Computed values

[DFT (r2SCAN)] dhcp aluminium, biaxial ε_∥ = +1%, (0001) plane: volume = 16.1 A^3/atom [observed: unstrained Al (Fm-3m): volume = 16.41 Å³/atom (diffraction)]
[DFT (PBE)] dithallium oxide (Tl2O), two-dimensional (2D) nanosheet, biaxial in-plane strain ε = +1.5%: ionization potential (IP) = 4.68 eV